{"formula": "stannite-type Cu2ZnGeSe4", "xc": "BEEF-vdW", "formation energy [eV/atom]": -0.4}
{"formula": "AlVTe2O8", "sg": "P21/c", "xc": "r²SCAN+rVV10", "cohesive energy [eV per atom]": 5.06}
{"formula": "CuNb3O8", "sg": "P21/c", "case": "structure relaxed at the r²SCAN level", "xc": "r²SCAN with independent particles and HSE06's gap, where absorption reaches 1 per μm", "remark": "by direct transitions alone, 0.08 eV above the indirect gap", "theoretical optical gap [eV]": 1.86, "experiment": "band gap = 1.27 eV (powder, optical absorption edge)"}
{"formula": "Th3P4-type La3S4", "xc": "HSEsol", "isotropic shear modulus [GPa]": 31.6, "isotropic Young's modulus [GPa]": 84.9, "isotropic Poisson's ratio": 0.344, "elastic constant C11 [GPa]": 128, "elastic constant C12 [GPa]": 72.0, "elastic constant C13 [GPa]": 72.0}
{"formula": "hcp Ho", "sg": "P63/mmc", "xc": "r2SCAN", "lattice constant a [Å]": 3.580, "lattice constant c [Å]": 5.730, "experiment": "a = 3.58, c = 5.627 Å (hcp, 298 K)"}
{"formula": "type-II clathrate Na3Si17", "xc": "MS2", "formation energy [eV/atom]": 0.0}
{"formula": "LiBO2", "sg": "P21/c", "xc": "PBE+D3", "volume [Å³/atom]": 9, "experiment": "volume = 9.26 Å³/atom (diffraction)"}
{"formula": "Heusler Pd2ZrSn", "xc": "optB86b-vdW", "lattice constant a [Å]": 6.587, "experiment": "a = 6.561 Å (cubic MnCu2Al-type full Heusler, 300 K, powder XRD)"}
{"formula": "B2 YRh", "xc": "HSEsol", "formation energy [eV/atom]": -1.0, "experiment": "formation enthalpy = -152 kJ/mol"}
{"formula": "rhombohedral KIO3", "sg": "R3m", "xc": "PBE", "electronic permittivity": 3.45}
{"formula": "Eu", "sg": "Im-3m", "xc": "HSE06+D3", "remark": "in its own antiferromagnetic order", "magnetic moment [μB/atom]": 0.0}
{"formula": "B2 YAu", "sg": "Pm-3m", "xc": "BEEF-vdW", "formation energy [eV/atom]": -0.8}
{"formula": "orthorhombic SnSe", "sg": "Pnma", "xc": "B3LYP", "remark": "of the electrons alone, at long wavelengths", "refractive index": 2.86, "birefringence": 0.382, "experiment": "refractive index = 3.8 (at 589 nm)"}
{"formula": "Tl3PS4", "sg": "Pnma", "xc": "PBEsol", "formation energy [eV/atom]": -0.4}
{"formula": "rutile-type IrO2", "xc": "r2SCAN", "formation energy [eV/atom]": -0.9, "experiment": "formation enthalpy = -242.7 kJ/mol (298.15 K)"}
{"formula": "Re2O7", "sg": "P212121", "xc": "optB88-vdW", "theoretical least direct gap [eV]": 2.76}
{"formula": "wurtzite CuH", "xc": "r²SCAN0", "theoretical least direct gap [eV]": 3.32}
{"formula": "InSb", "xc": "AM05", "bulk modulus [GPa]": 40, "experiment": "bulk modulus = 48.3 GPa (zincblende)"}
{"formula": "Ca5(BO3)3F", "sg": "Cm", "xc": "optB88-vdW", "lattice constant a [Å]": 8.135, "lattice constant b [Å]": 16.090, "lattice constant c [Å]": 3.528, "cell angle β [degrees]": 100.64, "experiment": "a = 8.129, b = 16.051, c = 3.539 Å (diffraction structure determination, on the paper's own axes)"}
{"formula": "cubic double perovskite Ba2ZnWO6", "xc": "LDA", "formation energy [eV/atom]": -2.8}
{"formula": "rock salt BaO", "sg": "Fm-3m", "xc": "LDA", "remark": "of the electrons alone, at long wavelengths", "refractive index": 2.07, "birefringence": 0.000, "experiment": "refractive index = 1.98 (at 589 nm, made by fusion)"}
{"formula": "CrS", "sg": "C2/c", "xc": "r²SCAN+rVV10", "spin moment of Cr [μB]": 3.29, "experiment": "ordered moment = 3.4 μB (for Cr, 77 K)"}
{"formula": "CeNiC2", "sg": "Amm2", "xc": "B3LYP", "formation energy [eV/atom]": -0.3}
{"formula": "RbBiGeS4", "sg": "P21/c", "xc": "r²SCAN+D4", "formation energy [eV/atom]": -0.8}